{"compound": "CsCoCl4", "space_group": "P-1", "method": "r2SCAN+rVV10", "signed distance to the hull of all other phases (positive above) [meV per atom]": 24}
{"compound": "NaInSe2", "space_group": "R-3m", "expt.": "volume = 23.79 Å³/atom (diffraction)", "method": "r2SCAN", "volume per atom [Å3/atom]": 24.1}